Simulation summary

## pyrochlore yttrium pyrogermanate
Boltzmann equation in the hybrid HSE06 results
fractional contribution of the wave-like channel to κ_ph at T = 300 K (BTE, HSE06 force constants): 9.60 %
max/min LTC anisotropy at 300 K (DFT-HSE06 + BTE): 1.00
phonon thermal conductivity κ_ph in the direction where it is lowest, from the Boltzmann equation with HSE06 at 300 K: 6.39 W/mK
mean frequency-normalised phonon linewidth at 300 K from HSE06 Boltzmann transport: 2.46 %
average lattice thermal conductivity at 300 K from the Boltzmann transport equation (HSE06): 6.39 W/mK
average lattice thermal conductivity at 300 K for a grain size of 20 nm (HSE06): 2.8 W/mK

## rutile-type silica
Boltzmann equation in the hybrid HSE06 results
fractional contribution of the wave-like channel to κ_ph at T = 300 K (BTE, HSE06 force constants): 0.46 %
max/min LTC anisotropy at 300 K (DFT-HSE06 + BTE): 1.86
phonon thermal conductivity κ_ph in the direction where it is lowest, from the Boltzmann equation with HSE06 at 300 K: 67.78 W/mK
mean frequency-normalised phonon linewidth at 300 K from HSE06 Boltzmann transport: 0.45 %
average lattice thermal conductivity at 300 K from the Boltzmann transport equation (HSE06): 87.10 W/mK
average lattice thermal conductivity at 300 K for a grain size of 20 nm (HSE06): 26.3 W/mK
observed: thermal conductivity 80 W/(m K) (single crystal, 295 K, time-domain thermoreflectance)

## SrZn2N2 (P-3m1)
Boltzmann equation in the hybrid HSE06 results
fractional contribution of the wave-like channel to κ_ph at T = 300 K (BTE, HSE06 force constants): 2.64 %
HSE06 anisotropy ratio (max/min) of the lattice thermal conductivity at 300 K: 1
phonon thermal conductivity κ_ph at 300 K in the direction of poorest heat conduction, calculated with HSE06: 9.20 W/mK
mode-averaged phonon linewidth normalized by frequency at 300 K with the HSE06 hybrid functional: 2.9 %
average lattice thermal conductivity at 300 K from the Boltzmann transport equation (HSE06): 9.22 W/mK

## AgMg2InSe4 (Cm)
Boltzmann equation in the hybrid HSE06 results
fractional contribution of the wave-like channel to κ_ph at T = 300 K (BTE, HSE06 force constants): 5.00 %
HSE06 anisotropy ratio (max/min) of the lattice thermal conductivity at 300 K: 1.52
phonon thermal conductivity κ_ph at 300 K in the direction of poorest heat conduction, calculated with HSE06: 1.43 W/mK
mode-averaged phonon linewidth normalized by frequency at 300 K with the HSE06 hybrid functional: 3.2 %
average lattice thermal conductivity at 300 K from the Boltzmann transport equation (HSE06): 1.74 W/mK

## orthorhombic zinc germanium nitride (Pna2_1)
Boltzmann equation in the hybrid HSE06 results
fractional contribution of the wave-like channel to κ_ph at T = 300 K (BTE, HSE06 force constants): 0.34 %
max/min LTC anisotropy at 300 K (DFT-HSE06 + BTE): 1.08
phonon thermal conductivity κ_ph in the direction where it is lowest, from the Boltzmann equation with HSE06 at 300 K: 61.19 W/mK
mean frequency-normalised phonon linewidth at 300 K from HSE06 Boltzmann transport: 0.71 %
average lattice thermal conductivity at 300 K (HSE06): 63.68 W/mK

## HfV2O6 (C2/m)
Boltzmann equation in the hybrid HSE06 results
fractional contribution of the wave-like channel to κ_ph at T = 300 K (BTE, HSE06 force constants): 3.98 %
mode-averaged phonon linewidth normalized by frequency at 300 K with the HSE06 hybrid functional: 2.0 %

## Na3TlFe2O6 (C2/m)
Boltzmann equation in the hybrid HSE06 results
fractional contribution of the wave-like channel to κ_ph at T = 300 K (BTE, HSE06 force constants): 12.87 %
mean frequency-normalised phonon linewidth at 300 K from HSE06 Boltzmann transport: 4.32 %

## BaY2NiO5 (Immm)
Boltzmann equation in the hybrid HSE06 results
fractional contribution of the wave-like channel to κ_ph at T = 300 K (BTE, HSE06 force constants): 18.00 %
mode-averaged phonon linewidth normalized by frequency at 300 K with the HSE06 hybrid functional: 5.5 %

## magnesium oxide
Boltzmann equation in the hybrid HSE06 results
fractional contribution of the wave-like channel to κ_ph at T = 300 K (BTE, HSE06 force constants): 0.44 %
max/min LTC anisotropy at 300 K (DFT-HSE06 + BTE): 1.00
phonon thermal conductivity κ_ph in the direction where it is lowest, from the Boltzmann equation with HSE06 at 300 K: 54.28 W/mK
mean frequency-normalised phonon linewidth at 300 K from HSE06 Boltzmann transport: 0.80 %
average lattice thermal conductivity at 300 K from the Boltzmann transport equation (HSE06): 54.28 W/mK
average lattice thermal conductivity at 300 K for a grain size of 20 nm (HSE06): 19.16 W/mK
observed: thermal conductivity 37.7 W/(m K) (298 K)

## MgCdGe2P4 (I-4)
Boltzmann equation in the hybrid HSE06 results
fractional contribution of the wave-like channel to κ_ph at T = 300 K (BTE, HSE06 force constants): 0.50 %
max/min LTC anisotropy at 300 K (DFT-HSE06 + BTE): 1.05
phonon thermal conductivity κ_ph in the direction where it is lowest, from the Boltzmann equation with HSE06 at 300 K: 14.11 W/mK
mean frequency-normalised phonon linewidth at 300 K from HSE06 Boltzmann transport: 0.71 %
average lattice thermal conductivity at 300 K from the Boltzmann transport equation (HSE06): 14.56 W/mK
average lattice thermal conductivity at 300 K for a grain size of 20 nm (HSE06): 2.56 W/mK

## α-Mg2V2O7 (P21/c)
Boltzmann equation in the hybrid HSE06 results
fractional contribution of the wave-like channel to κ_ph at T = 300 K (BTE, HSE06 force constants): 11.04 %
max/min LTC anisotropy at 300 K (DFT-HSE06 + BTE): 1.31
phonon thermal conductivity κ_ph at 300 K in the direction of poorest heat conduction, calculated with HSE06: 4.92 W/mK
mean frequency-normalised phonon linewidth at 300 K from HSE06 Boltzmann transport: 1.62 %
average lattice thermal conductivity at 300 K from the Boltzmann transport equation (HSE06): 5.84 W/mK

## MgMn2(PO4)2F2 (P-1)
Boltzmann equation in the hybrid HSE06 results
fractional contribution of the wave-like channel to κ_ph at T = 300 K (BTE, HSE06 force constants): 7.58 %
mode-averaged phonon linewidth normalized by frequency at 300 K with the HSE06 hybrid functional: 2.0 %

## TlBa2FeO5 (Cmc2_1)
Boltzmann equation in the hybrid HSE06 results
fractional contribution of the wave-like channel to κ_ph at T = 300 K (BTE, HSE06 force constants): 22.89 %
mean frequency-normalised phonon linewidth at 300 K from HSE06 Boltzmann transport: 5.47 %

## clinoenstatite-type magnesium metagermanate
Boltzmann equation in the hybrid HSE06 results
fractional contribution of the wave-like channel to κ_ph at T = 300 K (BTE, HSE06 force constants): 4.73 %
max/min LTC anisotropy at 300 K (DFT-HSE06 + BTE): 1.92
phonon thermal conductivity κ_ph in the direction where it is lowest, from the Boltzmann equation with HSE06 at 300 K: 8.28 W/mK
mean frequency-normalised phonon linewidth at 300 K from HSE06 Boltzmann transport: 1.23 %
average lattice thermal conductivity at 300 K from the Boltzmann transport equation (HSE06): 10.87 W/mK
average lattice thermal conductivity at 300 K for a grain size of 20 nm (HSE06): 4.07 W/mK

## CuInSeS (I2_12_12_1)
Boltzmann equation in the hybrid HSE06 results
fractional contribution of the wave-like channel to κ_ph at T = 300 K (BTE, HSE06 force constants): 2.00 %
max/min LTC anisotropy at 300 K (DFT-HSE06 + BTE): 1.06
phonon thermal conductivity κ_ph in the direction where it is lowest, from the Boltzmann equation with HSE06 at 300 K: 5.46 W/mK
mean frequency-normalised phonon linewidth at 300 K from HSE06 Boltzmann transport: 2.90 %
average lattice thermal conductivity at 300 K (HSE06): 5.59 W/mK

## InV3O8 (P1)
Boltzmann equation in the hybrid HSE06 results
fractional contribution of the wave-like channel to κ_ph at T = 300 K (BTE, HSE06 force constants): 12.05 %
mean frequency-normalised phonon linewidth at 300 K from HSE06 Boltzmann transport: 2.81 %

## PmS2 (P21/c)
Boltzmann equation in the hybrid HSE06 results
fractional contribution of the wave-like channel to κ_ph at T = 300 K (BTE, HSE06 force constants): 5.58 %
max/min LTC anisotropy at 300 K (DFT-HSE06 + BTE): 1.17
phonon thermal conductivity κ_ph in the direction where it is lowest, from the Boltzmann equation with HSE06 at 300 K: 2.65 W/mK
mean frequency-normalised phonon linewidth at 300 K from HSE06 Boltzmann transport: 1.80 %
average lattice thermal conductivity at 300 K (HSE06): 2.9 W/mK

## jacobsite (manganese ferrite)
Boltzmann equation in the hybrid HSE06 results
fractional contribution of the wave-like channel to κ_ph at T = 300 K (BTE, HSE06 force constants): 3.90 %
mean frequency-normalised phonon linewidth at 300 K from HSE06 Boltzmann transport: 2.49 %

## CuHgMn2O6 (C2/m)
Boltzmann equation in the hybrid HSE06 results
fractional contribution of the wave-like channel to κ_ph at T = 300 K (BTE, HSE06 force constants): 0.64 %
mean frequency-normalised phonon linewidth at 300 K from HSE06 Boltzmann transport: 1.16 %

## MgCoGe2O6 (C2/c)
Boltzmann equation in the hybrid HSE06 results
fractional contribution of the wave-like channel to κ_ph at T = 300 K (BTE, HSE06 force constants): 4.61 %
mean frequency-normalised phonon linewidth at 300 K from HSE06 Boltzmann transport: 1.43 %

## BaCu2O2 (I4_1/amd)
Boltzmann equation in the hybrid HSE06 results
fractional contribution of the wave-like channel to κ_ph at T = 300 K (BTE, HSE06 force constants): 13.10 %
max/min LTC anisotropy at 300 K (DFT-HSE06 + BTE): 1.54
phonon thermal conductivity κ_ph in the direction where it is lowest, from the Boltzmann equation with HSE06 at 300 K: 1.81 W/mK
mean frequency-normalised phonon linewidth at 300 K from HSE06 Boltzmann transport: 4.96 %
average lattice thermal conductivity at 300 K (HSE06): 2.5 W/mK

## BaSm2O4 (Pnma)
Boltzmann equation in the hybrid HSE06 results
fractional contribution of the wave-like channel to κ_ph at T = 300 K (BTE, HSE06 force constants): 12.00 %
max/min LTC anisotropy at 300 K (DFT-HSE06 + BTE): 2.52
phonon thermal conductivity κ_ph in the direction where it is lowest, from the Boltzmann equation with HSE06 at 300 K: 2.28 W/mK
mean frequency-normalised phonon linewidth at 300 K from HSE06 Boltzmann transport: 3.20 %
average lattice thermal conductivity at 300 K from the Boltzmann transport equation (HSE06): 3.53 W/mK
average lattice thermal conductivity at 300 K for a grain size of 20 nm (HSE06): 1.9 W/mK

## Lu2BeO4 (Pnma)
Boltzmann equation in the hybrid HSE06 results
fractional contribution of the wave-like channel to κ_ph at T = 300 K (BTE, HSE06 force constants): 18.95 %
mode-averaged phonon linewidth normalized by frequency at 300 K with the HSE06 hybrid functional: 6.8 %
average lattice thermal conductivity at 300 K from the Boltzmann transport equation (HSE06): 2.55 W/mK

## ZnAlSbTe (R3m)
Boltzmann equation in the hybrid HSE06 results
fractional contribution of the wave-like channel to κ_ph at T = 300 K (BTE, HSE06 force constants): 0.00 %
max/min LTC anisotropy at 300 K (DFT-HSE06 + BTE): 1.13
phonon thermal conductivity κ_ph at 300 K in the direction of poorest heat conduction, calculated with HSE06: 14.2 W/mK
mean frequency-normalised phonon linewidth at 300 K from HSE06 Boltzmann transport: 0.60 %
average lattice thermal conductivity at 300 K from the Boltzmann transport equation (HSE06): 15.44 W/mK